r2SCAN+rVV10 gives AlGa2InO6 (#15) a density of 5.73 g/cm³, an energy above competing phases of 43 meV/atom and a cohesive energy of 5.31 eV/atom. r2SCAN meta-GGA gives RbLiCl2 (Cmcm) an energy of formation of -2.16 eV/atom. In the lab, InSe (P63/mmc) shows a band gap of 1.34 eV (as the energy of the lowest free exciton, at 17 K, by optical absorption, on a single crystal). GW (G0W0 from r2SCAN) predicts that β-InSe (P63/mmc) (start: r²SCAN) has a theoretical band gap of 1.46 eV. r2SCAN meta-GGA gives NbCoRu (Imma) a bulk modulus of 234 GPa.